Simulation summary

[DFT-PBEsol] FeB-type MnB [Pnma]: lattice constant a = 5.361 Å, b-axis length = 2.963 Å, unit-cell edge length c = 4.070 Å, mass per unit volume = 6.756 g/cm³, nearest-neighbor distance averaged over all atoms = 1.969 Å, minimum first-shell coordination distance d_min of Mn = 2.140 Å [measured: a = 5.563, b = 2.977, c = 4.147 Å (300 K, diffraction, on the paper's own axes), density = 6.2 g/cm³ (288 K)]